Simulation summary

titanium orthosilicate (TiSiO₄) [#65] | SevenNet-0 (machine-learned potential) | shear modulus (Hill average): 136.3 GPa | Young's modulus (Hill average): 343.6 GPa | Poisson's ratio (Hill average): 0.261 | longitudinal speed of sound in a polycrystal: 10.07 km/s | transverse speed of sound in a polycrystal: 5.728 km/s | elastic Debye temperature: 900.6 K
B₃P₂As [#119], +0.5% uniaxial strain along [100] | GW (G0W0@PBE) | calculated band gap: 1.76 eV
L12 Ni3Fe [Pm-3m], +3% biaxial strain in the (001) plane | EAM (force field) | volume: 10.6 Å³/atom [measured: unstrained Ni3Fe (Pm-3m): volume 11.14 Å³/atom (diffraction)]
ditantalum pentoxide (Ta₂O₅) [#55] | DFT-PBE | energy relative to the Pmmn structure: 56.74 meV/atom